| formula | space group | system | method | remark | result | measured |
|---|---|---|---|---|---|---|
| Cs3Bi2I6Cl3 | P-3m1, trigonal | - | SCAN | - | E_form -1.24 eV/atom | - |
| Ru2TiSi | Fm-3m | - | GGA-PBE | - | E_form -0.87 eV/atom | - |
| 2-manganese tetraphosphide | P-1, triclinic | - | DFT-LDA | - | calculated E_g 0.45 eV | MnP4 (monoclinic 8-layer (8L), C2/c): band gap = 0.28 eV (single crystal, thermal gap, twice the resistivity activation energy, resistivity vs temperature) |
| Mn2Mo3O8 | P63mc, hexagonal | - | vdW-DF-cx | - | unit cell dimension a 5.773 angstrom; lattice parameter c 10.120 angstrom | a = 5.799, c = 10.268 Å (diffraction) |
| beta-brass (CuZn) | Pm-3m, cubic | - | BEEF-vdW | - | polycrystalline shear modulus G 33.3 GPa; orientation-averaged Young's modulus 90.1 GPa; polycrystalline Poisson's ratio ν 0.355; C11 113 GPa; C12 98.4 GPa; C13 98.4 GPa | shear modulus = 36.9 GPa (298 K, Hill average of single-crystal elastic constants, ultrasonic), Poisson's ratio = 0.356 (298 K, adiabatic, Hill average of single-crystal elastic constants, ultrasonic), C11 = 129.1 GPa (single crystal), C12 = 109.7 GPa (298 K, adiabatic); CuZn (bcc): Young's modulus = 98.067 GPa (polycrystal) |
| defect stannite HgIn2Te4 | - | - | HSE | - | E_form -0.43 eV/atom | - |
| TiBr4 | Pa-3 | - | PET-OMat (a learned potential that was trained on PBE), at its own relaxed structure and not DFT's | - | E_form -1.24 eV/atom | formation enthalpy = -620 kJ/mol |
| CeCo3B2 | P6/mmm, hexagonal | - | vdW-DF2 | - | net spin moment 0.03 μB/atom | - |
| NbCo3 | P63mc, hexagonal | - | rev-vdW-DF2 | - | E_form -0.12 eV/atom | NbCo3 (phase not stated): formation enthalpy = -14.1 kcal/mol (298 K) |
| B1 cerium monosulfide | - | - | SCAN | - | C33 201 GPa; C44 26.8 GPa; C66 26.8 GPa | - |
| W5B21 | P63/m, hexagonal | - | r2SCAN0 | - | bulk elastic modulus 310 GPa | - |
| fcc calcium | - | - | optB86b-vdW | - | net spin moment 0.00 μB/atom | - |
| type-II clathrate Na3Si17 | - | - | r2SCAN+D3 | - | E_form -0.01 eV/atom | - |
| Ce3Pd3Bi4 | I-43d, cubic | - | optB88-vdW | - | longitudinal acoustic velocity (v_L) 3.44 km s⁻¹; shear sound velocity 1.78 km s⁻¹; Debye temperature 201 K | - |
| rhombohedral silver tantalate | R3c, rhombohedral | at the r2SCAN geometry | evGW0 | - | calculated minimum direct band gap 4.12 eV | - |
| dithallium tritelluride (Tl2Te3) | Cc, monoclinic | - | HSEsol | - | E_form -0.16 eV/atom | Tl2Te3 (C2/c): formation enthalpy = -90.2 kJ/mol (at 298 K, by electromotive force measurements) |
| EuB6 | Pm-3m | - | B3LYP | - | polycrystalline shear modulus G 115 GPa; orientation-averaged Young's modulus 274 GPa; polycrystalline Poisson's ratio ν 0.195; C11 427 GPa; C12 10.8 GPa; C13 10.8 GPa | C11 = 415 GPa (single crystal, 200 K, ultrasonic), C12 = 42 GPa (single crystal, 200 K, ultrasonic) |
| V2GeC | P63/mmc | - | optB88-vdW | - | unit cell dimension a 3.017 angstrom; lattice parameter c 12.105 angstrom | a = 2.999, c = 12.242 Å (293 K, powder XRD) |
| Cr2AlC MAX phase | P63/mmc | - | r2SCAN0 | - | V/N 12.8 A^3/atom | - |
| dimorphite (tetraarsenic trisulfide) | - | - | GGA-PBE | - | unit cell dimension a 9.639 angstrom; b-axis lattice constant 8.900 angstrom; lattice parameter c 11.274 angstrom | a = 9.12, b = 7.99, c = 10.1 Å (diffraction, on the paper's own axes) |
| palladium iodate (Pd(IO3)2) | Pbca, orthorhombic | - | r2SCAN+D3 | - | unit cell dimension a 5.889 angstrom; b-axis lattice constant 6.005 angstrom; lattice parameter c 14.904 angstrom | a = 5.839, b = 6.037, c = 15.071 Å (293 K, diffraction, on the paper's own axes) |
| D03 Fe3Ga | Fm-3m | - | OFR2 | - | net spin moment 1.59 μB/atom | - |
| Tl3CuNb2Se12 | P21/c, monoclinic | - | r2SCAN+D4 | - | unit cell dimension a 9.691 angstrom; b-axis lattice constant 13.440 angstrom; lattice parameter c 17.143 angstrom; β 118.20 deg | - |
| B2 ZrRu | - | - | DFT-LDA | - | net spin moment 0.00 μB/atom | - |
| tetragonal CsPb2Br5 | - | - | AM05 | - | C33 11.7 GPa; C44 5.7 GPa; C66 14.0 GPa | - |
| cubic magnesium stannide | - | - | HSE06+D3 | - | high-frequency dielectric constant ε_∞ 14.8 | electronic permittivity = 15.5 |
| K2Mg(CO3)2 | R-3m | - | B3LYP | - | calculated E_g 6.44 eV | - |
| chalcocyanite (copper sulfate) | - | - | LAK | - | unit cell dimension a 8.452 angstrom; b-axis lattice constant 6.701 angstrom; lattice parameter c 4.865 angstrom | a = 8.39, b = 6.69, c = 4.83 Å (diffraction, on the paper's own axes) |
| LuCoC2 | Amm2, orthorhombic | - | optB86b-vdW | - | unit cell dimension a 3.410 angstrom; b-axis lattice constant 4.460 angstrom; lattice parameter c 5.921 angstrom | a = 3.423, b = 4.489, c = 5.992 Å (orthorhombic CeNiC2-type, 298 K, Amm2 setting, single crystal XRD, on the paper's own axes) |
| β-CdTeO3 | Pnma | on the r2SCAN structure | r2SCAN0 | - | calculated minimum direct band gap 4.93 eV | - |
| B1 lead telluride | - | geometry: r2SCAN-rVV10 | HSE | on the structure from r²SCAN+rVV10 | high-frequency dielectric constant ε_∞ 22.1 | electronic permittivity = 32.8 (NaCl type, 300 K) |
| zinc-blende aluminum antimonide | - | - | BLYP | of the electrons alone, at long wavelengths | refractive index 3.51; n_max − n_min 0.000 | refractive index = 3.2 (298 K) |